Calculated properties

KO3Cl phase II [R3m] | MACE-MPA-0+D3(BJ) (machine-learned potential) | cell volume per atom: 17.5 Å³/atom [experiment: KO3Cl (P21/m): volume 17.05 Å³/atom (diffraction)]
Ti3VCN3 [P4mm] | SevenNet-l3i5 (machine-learned potential) | cell volume per atom: 9.6 Å³/atom
hexagonal LaAuGe [P63mc], at 1 GPa | PBEsol | cell volume per atom: 22.7 Å³/atom [experiment: LaAuGe (P63mc) at ambient pressure: volume 23.45 Å³/atom (diffraction)]
D022 TaGa3, biaxially strained by +2.4% in the (001) plane | r²SCAN | cell volume per atom: 16.1 Å³/atom [experiment: unstrained TaGa3 (I4/mmm): volume 16.05 Å³/atom (diffraction)]
tetragonal LaSi2 [I4/mmm] | r²SCAN | cell volume per atom: 26.2 Å³/atom
cubic Li2AuSn [F-43m], at 16 GPa | PBEsol | cell volume per atom: 14.2 Å³/atom [experiment: Li2AuSn (F-43m) at ambient pressure: volume 16.68 Å³/atom (diffraction)]
cubic Rh [Fm-3m] | PBEsol | cell volume per atom: 13.5 Å³/atom [experiment: volume 13.75 Å³/atom (diffraction)]
fluorite-type AuGa2, biaxially strained by -1.5% in the (001) plane | PET-OMat-S (machine-learned potential) | cell volume per atom: 19.7 Å³/atom [experiment: unstrained AuGa2 (Fm-3m): volume 18.57 Å³/atom (diffraction)]
trigonal CaZn2P2 [P-3m1] | PET-OMAD-S (machine-learned potential) | cell volume per atom: 18.5 Å³/atom [experiment: volume 19.31 Å³/atom (diffraction)]
antiperovskite MgCNi3, biaxially strained by -3% in the (001) plane | PBEsol | cell volume per atom: 10.3 Å³/atom
hcp La | PBEsol | cell volume per atom: 34.5 Å³/atom [experiment: La (Fm-3m): volume 37.30 Å³/atom (diffraction)]
tetragonal VTiNbN3 [I4mm] | r²SCAN | cell volume per atom: 9.7 Å³/atom
trigonal Ti4Al2CN [P-3m1] | r²SCAN | cell volume per atom: 13.5 Å³/atom
zinc blende ZnS, biaxially strained by +1.2% in the (001) plane | PBE | cell volume per atom: 20.3 Å³/atom [experiment: unstrained ZnS (F-43m): volume 19.84 Å³/atom (diffraction)]
YAuSn [P63mc] | PBE | cell volume per atom: 23.9 Å³/atom [experiment: volume 22.87 Å³/atom (diffraction)]
hexagonal Zr3MoN4 [P-6m2] | PBE | cell volume per atom: 11.6 Å³/atom